First-principles data

## BiSb5Se3Te6 (space group Cm), two-dimensional (2D) nanosheet, 1 monolayer
PBE+D3(BJ) results
calculated band gap: 0.7 eV

## ordered In0.5Ga0.5Se (space group P6_3mc), P_Se defect (next to 3 Ga), 25% P-doped, under -1.5% (0001) epitaxial strain
r2SCAN+D3(BJ) results
calculated widest gap near the Fermi level: 0.487 eV
calculated gap between filled and empty levels: 0.000 eV

## hexagonal ZnS, (10-10) surface plane, thickness t = 10.0 Å
Stillinger-Weber (force field) results
surface energy: 1.0 J/m²

## VGaSb (space group P3112)
PET-OMat-S (machine-learned potential) results
volume: 17 Å³ per atom

## tetragonal MoGe2, Ga_Ge defect, on 1 of 18 sublattice sites
GGA-PBE results
substitution energy: -0.1 eV

## ordered Mg0.8Zn0.2O (space group Immm), (001) surface plane, thickness t = 7.5 Å
GGA-PBEsol results
ionization energy: 4.6 eV

## HfSnO4 (space group C2/m), (100) surface, 5.3 Å film
MACE-MPA-0 (machine-learned potential) results
surface energy: 1.2 J/m²

## ordered In0.25Al0.75N (space group Cm)
GGA-PBEsol results
lattice constant a: 11.78 Å
lattice constant b: 3.206 Å
lattice constant c: 5.574 Å

## VAl (space group P4/mmm), (110) surface plane, thickness t = 11.3 Å
GGA-PBE results
surface energy: 1.8 J/m²

## ordered ZnTe0.25Se0.75 (space group R3m), neutral Zn_Se defect (site 3 of 3), vs. pure elements, 32 atoms/cell
WC results
remark: doubtful: it includes the strain energy of another functional's geometry
formation energy: 4.4 eV

## ordered Mg0.5Zn0.5O (space group I4_1/amd)
GGA-PBE results
remark: doubtful: it includes the strain energy of another functional's geometry
formation energy: -2.0 eV per atom

## AgPb, (110) surface slab, roughly 13 angstroms thick
BLYP results
work function: 3.7 eV

## B2 CoFe (space group Pm-3m), (110) surface, 10.0 Å film
GGA-PBE results
work function: 4.9 eV

## GaSb
GGA-PBE results
shear modulus (Hill average): 27.79 GPa
Young's modulus (Hill average): 69.37 GPa
elastic constant C11: 72.89 GPa
elastic constant C12: 32.33 GPa
elastic constant C44: 34.33 GPa
Poisson's ratio (Hill average): 0.248
experimental value: shear modulus 34.2 GPa (isotropic average of measured elastic constants), Young's modulus 76 GPa (sphalerite), C11 88.34 GPa (single crystal, 300 K), C12 40.26 GPa (zincblende, 298 K), C44 43.3 GPa (cubic, 298 K), Poisson's ratio 0.31 (zincblende)

## Cu3Zn (space group R-3m), (11-20) surface plane, thickness t = 6.4 Å
LDA results
mean distance to the nearest neighbour: 2.430 Å
distance between the film's outermost nuclei: 5.337 Å
shortest distance between two atoms: 2.374 Å

## EuPbS2 (space group R-3m)
MACE-MPA-0 (machine-learned potential) results
shear modulus (Hill average): 25.21 GPa
Young's modulus (Hill average): 65.10 GPa
elastic constant C11: 85.57 GPa
elastic constant C12: 32.41 GPa
elastic constant C13: 38.21 GPa
elastic constant C33: 78.63 GPa

## ordered W0.5Mo0.5Se0.5Te1.5 (space group P3m1)
rev-vdW-DF2 results
calculated widest gap near the Fermi level: 0.570 eV
calculated gap between filled and empty levels: 0.570 eV

## ordered CdS0.5Te0.5 (space group P3m1), In_Cd defect (next to 3 S and 1 Te), +3% biaxial strain in the (0001) plane (indexed on the ordered cell), 1 in 18
MACE-MPA-0 (machine-learned potential) results
substitution energy: 0.5 eV

## GeBiSbSe4, Sn_Sb defect in a sheet, on 1 of 4 sublattice sites
GGA-PBEsol results
remark: doubtful
work function: 5.5 eV

## Au3NbSe3S (space group R3m), Ta_Nb defect, on 1 of 4 sublattice sites
GGA-PBE results
lattice constant a: 8.521 Å
lattice constant c: 10.76 Å
mean distance from the doped site to its 4 nearest neighbours: 2.474 Å
change in volume per atom: 0.270 %

## rock-salt BaTe (space group Fm-3m), (110) surface, 12.5 Å film
PET-MAD-S 1.6 (machine-learned potential) results
surface energy: 0.6 J/m²

## ordered Na0.5Li0.5H2N (space group Fdd2), (010) surface plane, thickness t = 8.4 Å
PBEsol+D3(BJ) results
remark: doubtful: it includes the strain energy of another functional's geometry
surface energy: 0.4 J/m²

## SrAu2Ge2 (space group Fmmm)
r²SCAN results
volume: 21 Å³ per atom
experimental value: SrAu2Ge2 (I4/mmm): volume 21.05 Å³/atom (diffraction)

## SnO (space group Pmn21), sheet, 2 layers
rVV10 results
ionization energy: 5.3 eV
experimental value: SnO (P4/nmm): ionisation energy 4.65 eV (film, p-type, measured in air, photoelectron spectroscopy in air)